Q: What does r²SCAN+rVV10 give for Cl6LaPbTl (P-6, hexagonal) (remark: without LO-TO splitting)?
A: The highest zone-center phonon frequency is 253 cm-1.

Q: What does DFT (r2SCAN) give for CLi2N2 (R-3m, rhombohedral) (remark: without LO-TO splitting)?
A: The highest zone-center phonon frequency is 2111 cm-1.
Experiment gives CLi2N2 (I4/mmm) a highest zone-centre phonon of 2035 cm⁻¹ (powder, diffuse-reflectance FTIR).

Task: estimate the r²SCAN+rVV10 result for BrIrS (Pmmn, orthorhombic) (remark: without LO-TO splitting).
Answer: highest zone-center phonon frequency 439 cm-1

Q: What does DFT (r2SCAN) give for InIrLiNb (F-43m, cubic) (remark: without LO-TO splitting)?
A: The highest zone-center phonon frequency is 399 cm-1.

Q: What does DFT (r2SCAN) give for Ca7Mg5O24Te4 (P2, monoclinic) (remark: without LO-TO splitting)?
A: The highest zone-center phonon frequency is 761 cm-1.

Task: estimate the r²SCAN+rVV10 result for GePbS2 (Pmc21, orthorhombic) (remark: without LO-TO splitting).
Answer: highest zone-center phonon frequency 340 cm-1

Q: What does r²SCAN+rVV10 give for BrFITl (P21/m, monoclinic) (remark: without LO-TO splitting)?
A: The highest zone-center phonon frequency is 292 cm-1.

Task: estimate the r²SCAN+rVV10 result for AlF6KMg (Imma, orthorhombic) (remark: without LO-TO splitting).
Answer: highest zone-center phonon frequency 663 cm-1

Q: What does DFT (r2SCAN) give for AlF4Li (P4/mmm, tetragonal) (remark: without LO-TO splitting)?
A: The highest zone-center phonon frequency is 888 cm-1.

Task: estimate the r²SCAN+rVV10 result for Hg2Zn3(CN)4Cl2 (Cm) (remark: without LO-TO splitting).
Answer: highest zone-center phonon frequency 2280 cm-1

Task: estimate the DFT (r2SCAN) result for double perovskite Cs2F6InNa (remark: without LO-TO splitting).
Answer: highest zone-center phonon frequency 479 cm-1

Task: estimate the hybrid DFT (HSE06) result for PSbThZn (P3m1, trigonal) (remark: without LO-TO splitting).
Answer: highest zone-center phonon frequency 301 cm-1

Task: estimate the r²SCAN+rVV10 result for Cl4Nb (C2/m, monoclinic) (remark: without LO-TO splitting).
Answer: highest zone-center phonon frequency 392 cm-1

Task: estimate the r²SCAN+rVV10 result for Ag2AlInTe4 (I-4, tetragonal) (remark: without LO-TO splitting).
Answer: highest zone-center phonon frequency 304 cm-1

Task: estimate the DFT (r2SCAN) result for Al5NaO12Ti2 (Pbam, orthorhombic) (remark: without LO-TO splitting).
Answer: highest zone-center phonon frequency 922 cm-1

Task: estimate the HSE06+D3 result for In2Se3 (P-3m1, trigonal) (remark: without LO-TO splitting).
Answer: highest zone-center phonon frequency 219 cm-1
In the lab, In2Se3 (3-layer polytype, R3m) shows a highest zone-centre phonon of 250 cm⁻¹ (295 K, micro-Raman).